| crystal | symmetry | case | theory | volume per atom [Å³/atom] | observed |
|---|---|---|---|---|---|
| Al2AsBiH2Rb2 | Pm, monoclinic | -1.6% uniaxial strain along [010] | r2SCAN | 25.8 | - |
| Ga2InN5Sc2 | P1, triclinic | - | PBEsol | 10.8 | - |
| FePd7 | Fm-3m, cubic | - | SevenNet-0 (machine-learned potential) | 15.1 | - |
| beta-niobium hemicarbide | - | -1% uniaxial strain along [11-20] | PET-OMAD-S (machine-learned potential) | 13.7 | - |
| BiBrClO4SbSr2 | Pm, monoclinic | at 4 GPa | HSE06 | 20.5 | - |
| beta-zirconium monosilicide | Cmcm, orthorhombic | -1% uniaxial strain along [001] | r2SCAN | 17.5 | unstrained ZrSi (Cmcm): volume = 17.49 Å³/atom (diffraction) |
| GaMo | R-3m, rhombohedral | - | r2SCAN | 15.4 | - |
| Au2Ge2ScY | P3m1, trigonal | - | MS-PBEl | 19.6 | - |
| VMoB2 | Cm | - | PBEsol | 9.6 | - |
| Ge4Si5C3 | Pm | - | PBEsol | 15.9 | - |
| MoPdPt | Cmmm, orthorhombic | - | PET-OMat-S (machine-learned potential) | 15.3 | - |
| RuSiZr | P21/m, monoclinic | - | r2SCAN | 16.1 | RuSiZr (P-62m): volume = 15.78 Å³/atom (diffraction) |